Simulation summary

Task: estimate the DFT-HSE06 result for CuAu-ordered CuInS2 in P-4m2.
Answer: calculated electronic band gap 1.1 eV
Experiment gives CuInS2 (phase not stated) a band gap of 1.55 eV (single crystal, 4.2 K, free exciton A energy plus exciton binding energy, photoluminescence).

Task: estimate the DFT-PBEsol result for InGaNBi in Pmn2_1 (remark: doubtful: it relaxed to a cell whose proportions differ from the given one's by over 8%).
Answer: density of states within about 0.2 eV of the Fermi energy 0.312 states/eV per atom

Q: What does DFT-PBEsol give for orthorhombic SnS in Pnma (ε_biax = +2.4% in the (010) plane, all other strains zero) (remark: doubtful: it relaxed to a cell whose proportions differ from the given one's by over 8%)?
A: The calculated electronic band gap is 0.7 eV.
Experiment gives unstrained SnS (orthorhombic, Pnma) a band gap of 1.08 eV (single crystal, 300 K, indirect, optical absorption).

Q: What does DFT-r2SCAN give for BaAuAs2 in Cmcm?
A: The formation energy from the elements is -0.8 eV/atom.

Q: What does DFT-r2SCAN give for LaNiCu2 in R-3m (keeping the SrNiCu2 lattice)?
A: The density of states within about 0.2 eV of the Fermi energy is 0.868 states/eV per atom, the avg. Fermi velocity vF is 2.680 10⁵ m/s, the ħω_p (directional average) is 3.605 eV, the Drude plasma frequency for light polarized in the basal plane is 3.981 eV, the Drude plasma energy ħω_p along the c axis is 2.702 eV and the directionally averaged resistivity–mean free path product is 12.85 10⁻¹⁶ Ω m².

Q: What does DFT-PBEsol give for Cd3Hg2Zn3S8 in P3m1 (-3% biaxial strain in the (0001) plane, other dimensions held)?
A: The strain energy is 18.93 meV per atom and the average in-plane stress (tensile positive) is -4.716 GPa.

Q: What does DFT-PBEsol give for Lu2Ge2O7 in C2/m?
A: The mean atomic volume is 14 Å^3/atom.
Measurements on Lu2Ge2O7 (P41212) find a volume of 12.43 Å³/atom (diffraction).

Task: estimate the DFT-r2SCAN result for Hg3SeTe2 in C2.
Answer: mean atomic volume 31 Å^3/atom